GAM run on Y2CuAgSn [Pm] (remark: doubtful: it relaxed to a cell whose proportions differ from the given one's by over 8%) finished: near-Fermi-level density of states (DOS, window half-width ≈ 0.4 eV) = 0.735 states/eV per atom, enthalpy of mixing ΔH_mix from the Cmmm end members Y2Cu2Sn and Y2Ag2Sn = 19.44 meV per atom
PBEsol run on In2Sc3P3N2 [#12] finished: near-Fermi-level density of states (DOS, window half-width ≈ 0.4 eV) = 0.163 states/eV per atom
HSE06 run on YCdIn2 [#12] finished: near-Fermi-level density of states (DOS, window half-width ≈ 0.4 eV) = 0.313 states/eV per atom
PBEsol run on Ga7NSb6 [#160] finished: near-Fermi-level density of states (DOS, window half-width ≈ 0.4 eV) = 0.142 states/eV per atom
vdW-DF-cx run on Hg5MnSe2Te4 [#156] (remark: not the ground state) finished: near-Fermi-level density of states (DOS, window half-width ≈ 0.4 eV) = 0.099 states/eV per atom, degree of spin polarisation around EF = 4.77 %, maximum local spin moment = 4.233 μ_B
LDA run on ferrous oxide [#36], using the CoO cell parameters finished: near-Fermi-level density of states (DOS, window half-width ≈ 0.4 eV) = 1.185 states/eV per atom, maximum local spin moment = 3.510 μ_B; vs experiment: FeO (Fm-3m): ordered moment = 4.03 μB (for Fe, for the composition Fe₀.₉₉O, at 8 K, by neutron diffraction, on a powder)
PBEsol run on PtAuAl4 [#123] (remark: doubtful) finished: near-Fermi-level density of states (DOS, window half-width ≈ 0.4 eV) = 0.387 states/eV per atom
PBEsol run on Sr3FeCu2O6 [#12] finished: near-Fermi-level density of states (DOS, window half-width ≈ 0.4 eV) = 0.174 states/eV per atom, degree of spin polarisation around EF = -23.88 %, shear modulus (VRH average) = 61.17 GPa, modulus of elasticity (Hill average) = 156.7 GPa, maximum local spin moment = 2.513 μ_B, isotropic Poisson ratio (VRH) = 0.281
PBEsol run on CuAgIn4Sn4 [#38] finished: near-Fermi-level density of states (DOS, window half-width ≈ 0.4 eV) = 0.452 states/eV per atom, highest phonon frequency at q = 0 for the cell used in the calculation = 131.7 cm^-1
WC run on Pt2Zn5Au [#139] finished: near-Fermi-level density of states (DOS, window half-width ≈ 0.4 eV) = 0.269 states/eV per atom
HSE06 run on SnSi3CGe3 [#6] finished: near-Fermi-level density of states (DOS, window half-width ≈ 0.4 eV) = 0.080 states/eV per atom
HSE06 run on SnC3Si6 [Cm] finished: near-Fermi-level density of states (DOS, window half-width ≈ 0.4 eV) = 0.044 states/eV per atom